Calculated properties

C4H12Br6O4Ta2 [P-1]; r2SCAN+D3(BJ); mean atomic volume: 14.7 Å3/atom; vs measured: volume 14.38 Å³/atom (100 K, diffraction)
La6Sn3O2 [I4/mmm], ε_biax = +2.4% in the (001) plane; BEEF-vdW; mean atomic volume: 30.7 Å3/atom
LuVAsO [Pmma]; r2SCAN+D3(BJ); mean atomic volume: 17.6 Å3/atom
NiAgF4 [Cmmm]; PET-OMat-S (machine-learned potential) (remark: doubtful: it relaxed to a cell whose proportions differ from the given one's by over 8%); mean atomic volume: 13.5 Å3/atom
Cs2RbFeF6 [I4/m], collinear AFM, moments changing sign from one (101) plane to the next; DFT-PBEsol; mean atomic volume: 19.3 Å3/atom
RbUO3Cl [P21/m], +2% uniaxial strain along [100]; PET-OMat-S (machine-learned potential); mean atomic volume: 22.4 Å3/atom; vs measured: unstrained RbUO3Cl (P21/m): volume 20.88 Å³/atom (296 K, diffraction)
Mo3Ru3Ga2 [R3m], +2% biaxial strain in the (0001) plane; PET-MAD-S 1.6 (machine-learned potential); mean atomic volume: 14.8 Å3/atom
SrCd2As2 [P-3m1]; DFT (LDA); mean atomic volume: 24.2 Å3/atom
MoRu8 [I4/mmm]; DFT-HSE06; mean atomic volume: 13.5 Å3/atom
Mg6Te5Se [C2/m]; MACE-MPA-0 (machine-learned potential); mean atomic volume: 25.7 Å3/atom
CrSn2TaO8 [Immm]; DFT-r2SCAN; mean atomic volume: 11.5 Å3/atom
Hf2V3Rh [R-3m]; r2SCAN+SOC; mean atomic volume: 16.1 Å3/atom